Simulation summary

At the r2SCAN meta-GGA level, HfNbMo2N4 (space group P-3m1) (P-3m1 chemical order, 33% hetero-pairs) shows a calculated band gap of 0.00 eV. At the MACE-MPA-0 (machine-learned potential) level, Cd2GeSe4 (space group I-4) shows an incompressibility of 29 GPa. According to SOGGA, MgAgCd2Te4 (space group Ama2) (at the lattice parameters of MgAgZn2Te4) has a density of states N(E) averaged over approximately E_F ± 0.4 eV of 0.390 states/eV per atom. At the r²SCAN0 level, Na2LaInSe4 (space group P2/m) shows a calculated band gap of 2.35 eV. At the HSE06 hybrid DFT level, Mg2Cd4Se2S3Te (space group Cm) ([100]–[010] shear strain: +5.4%) shows a calculated band gap of 1.78 eV. According to HSE06+D3, C18H4Cl4N4S4 (space group P-1) (at 1 GPa) has a calculated E_g (direct) of 2.011 eV. At the r2SCAN meta-GGA level, HfV3SiC2 (space group Cmcm) shows a mean nearest-neighbour distance of 2.125 Å, a lattice parameter a of 3.111 Å, a b lattice parameter of 9.985 Å, a cell parameter along the c axis of 10.83 Å and an average distance from the V site to its first coordination shell of 2.069 Å. According to r2SCAN meta-GGA, Sr3SiO (space group Pnma) ((001) in-plane biaxial strain of -1.2%) has a lattice parameter a of 7.067 Å, a b lattice parameter of 9.987 Å, a cell parameter along the c axis of 7.186 Å, a crystallographic density D_x of 4.020 g/cm³, a mean nearest-neighbour distance of 2.668 Å and a minimum first-shell distance around Si of 3.178 Å. When Sr3SiO (Pnma) is measured, a = 7.12, b = 10.07, c = 7.12 Å (powder X-ray diffraction, on the paper's own axes). According to PET-MAD-S 1.6+D3(BJ) (machine-learned potential), Sr2ZnPBi (space group Cmc21) has an E_f of -0.99 eV per atom. According to optPBE-vdW, Cu2ZnTiS2Se2 (space group Ama2) has a magnetization M of 0.03 μB per atom. According to HSE06 hybrid DFT, ordered Cd0.125Zn0.875O (space group P3m1) ((11-20) in-plane biaxial strain of +1%) has an atomic volume of 12.7 Å³/atom. At the PET-OMat-S (machine-learned potential) level, Pb5ZnSe6 (space group C2/m) shows an E_f of -0.51 eV per atom. At the DFT-LDA level, B2 TiRu ([110]–[001] shear strain: +4.5%) shows a reflectance at 589 nm of 62.26 %, a n at 589 nm of 5.724, an extinction coefficient κ (λ = 589 nm) of 3.931, a n at 193 nm of 0.764 and an extinction coefficient κ (λ = 193 nm) of 2.782. At the HSE06 hybrid DFT level, SrGeOSe2 (space group P212121) shows a calculated E_g (direct) of 3.442 eV and a m_h* (harmonic average over directions) of 0.765 m₀. In experiments on SrGeOSe2 (P212121), the band gap is 3.16 eV (orthorhombic). According to B1WC, PbC2O4 (space group C2/c) (on the lattice of SnC2O4) has a calculated E_g (direct) of 4.314 eV. At the SCAN level, AgAuAl (space group Amm2) (remark: doubtful: it includes the strain energy of another functional's geometry) shows an E_f of -0.33 eV per atom.